First-principles data

HSE06 gives monoclinic Mo2TcO8 (#12) a theoretical direct band gap of 2.59 eV.

r2SCAN gives monoclinic Hf2TeO6 (#14) a net spin moment of 0.00 Bohr magnetons per atom.

r2SCAN gives tetragonal EuGeSi (#109) a ρ_calc of 6.31 g/cm³, an atomization energy per atom of 4.14 eV per atom and a density of states at the Fermi energy of 0.403 per eV per atom.

HSE06 gives tetragonal CsBa2Nb3O10 (#123) a theoretical band gap Eg of 2.88 eV. Measurements on CsBa2Nb3O10 (P4/mmm) find an optical gap of 3.25 eV (with about 10% of Ba₃Nb₅O₁₅ in the sample, at an unstated temperature, by diffuse reflectance, on a powder).